Computed values

PBE+U predicts that Ca3FeCoO6 (R-3c) has a largest single-site spin moment (m_max) of 4.230 Bohr magnetons. DFT-PBE gives CsCrP2Se7 (C2) (under uniaxial strain of +0.5% in the [100] direction) a largest single-site spin moment (m_max) of 2.845 Bohr magnetons, a total energy per atom referenced to zero strain of 0.101 meV atom⁻¹ and a uniaxial stress σ (positive in tension) of 0.216 GPa. AM05 predicts that Cs2NaFeF6 (Fm-3m) has a largest single-site spin moment (m_max) of 3.885 Bohr magnetons. DFT-PBE gives VS2 (Pa-3) (+2% biaxial strain in the (001) plane) a largest single-site spin moment (m_max) of 1.527 Bohr magnetons. DFT-r2SCAN predicts that Mg2VGaO5 (Cc) has a largest single-site spin moment (m_max) of 1.850 Bohr magnetons. PBE+U predicts that Ca3NiTiO6 (R-3c) has a largest single-site spin moment (m_max) of 1.760 Bohr magnetons. DFT-PBEsol gives Li2CoCl4 (Cmmm) (+1.6% uniaxial strain along [100]) a largest single-site spin moment (m_max) of 2.475 Bohr magnetons, a total energy per atom referenced to zero strain of 0.411 meV atom⁻¹ and a uniaxial stress σ (positive in tension) of 0.547 GPa. Measurements on unstrained Li2CoCl4 (Cmmm) find an ordered moment of 2.1 μB (for Co, 1.5 K, zero-field neutron powder diffraction). DFT-PBEsol predicts that GdCl3 (P63/m) (-1% uniaxial strain along [0001]) has a largest single-site spin moment (m_max) of 6.791 Bohr magnetons, a total energy per atom referenced to zero strain of 0.288 meV atom⁻¹ and a uniaxial stress σ (positive in tension) of -0.396 GPa. PBE+U predicts that NaVAs2O7 (C2) has a largest single-site spin moment (m_max) of 1.880 Bohr magnetons. PBE+U gives Sr2Ni7Cd3O14 (C2/m) a largest single-site spin moment (m_max) of 1.300 Bohr magnetons. DFT-PBEsol gives Cs2MnS2 (Ibam) (+2% uniaxial strain along [001]) a largest single-site spin moment (m_max) of 4.340 Bohr magnetons. DFT-PBE gives Ti2Cr3Si (P63/mmc) a largest single-site spin moment (m_max) of 0.000 Bohr magnetons.